DFT results

Within PBEsol, Ti6RuTeSe (P-62c, #190) is found to have a B0 of 141 GPa.
HgCd2S2Se (R3m, #160) was studied in r2SCAN, where its enthalpy of formation equals -0.6 eV/atom.
barium manganese arsenide (I4/mmm, #139) (+1% equibiaxial strain in (100)) was studied in PBEsol, where its magnetic moment per atom equals 0.0 Bohr magnetons per atom.
CeNiSi (I41md, #109) was studied in MACE-MPA-0 (machine-learned potential), where its mean atomic volume equals 19 A^3/atom.
Within revTPSS, Ti3NbN (Pm-3m) is found to have a mean atomic volume of 14 A^3/atom.
C16H6S6 (C2/c, #15) was studied in r2SCAN+D3(BJ)-ATM, where its average electron effective mass equals 3.11 mₑ.
Within r2SCAN+rVV10, Cu3GeTe2 (P63/mmc, #194) is found to have a mass per unit volume of 7.252 g/cm^3, an average distance from each atom to its closest neighbor of 2.562 Å, a cell parameter a of 4.140 Å, a c of 15.99 Å and a mean first-shell distance ⟨R⟩ for the Cu site of 2.688 Å.
Within vdW-DF-cx, NaNCO (R3m, #160) is found to have a mean atomic volume of 14 A^3/atom. Experimentally, NaNCO (R3m) has a volume of 13.93 Å³/atom (diffraction).
BaNiSn3 (I4mm) was studied in RPA@r2SCAN, where its enthalpy of formation equals -0.5 eV/atom.
Within PBEsol+D3(BJ), cubic perovskite rubidium calcium hydride (+0.8% equibiaxial strain in (001)) (remark: doubtful) is found to have an orientationally averaged effective hole mass (harmonic average) of 1.168 mₑ.
Within rVV10, NbMoAl6 (P4/mmm) (-3% uniaxial strain along [001]) is found to have an average DOS within approximately ±0.2 eV of the Fermi level of 0.513 states/eV per atom, an energy difference ΔE with respect to the unstrained lattice of 10.37 meV/atom and a σ (uniaxial, tension positive) of -7.220 GPa.
Within PET-OMAD-S (machine-learned potential), Nb2MoO8 (C2/m, #12) is found to have a lowest optical phonon frequency at Γ (imaginary shown as negative) of -382.2 cm^-1.
ScPtAg2 (P4/mmm) was studied in PBEsol, where its C13 equals 111.5 GPa, its C33 equals 152.1 GPa, its C44 equals 27.44 GPa, its Poisson's ratio (Voigt–Reuss–Hill average) equals 0.402, its longitudinal sound velocity vl (polycrystalline) equals 3.920 km/s and its transverse acoustic velocity vT in polycrystalline form equals 1.584 km/s.
Within r2SCAN, Li2CdTe2 (P21/m, #11) (pressurized to 1 GPa) is found to have a cell parameter a of 4.479 Å, a cell parameter along the b axis of 4.471 Å, a c of 13.03 Å, a mass per unit volume of 4.859 g/cm^3, an average distance from each atom to its closest neighbor of 2.807 Å and a d_min(Te–first shell) of 2.758 Å.
LaTaO4 (Pbca) (-2.4% biaxial strain in the (001) plane) was studied in HSE06, where its mean atomic volume equals 14 A^3/atom. In experiments on unstrained LaTaO4 (Pbca), the volume is 13.66 Å³/atom (diffraction).
ordered Cs1.5K0.5AgAs (Pm, #6) (same cell size and shape as Cs3KAg2P2) was studied in HSE06, where its theoretical band gap equals 1.6 eV.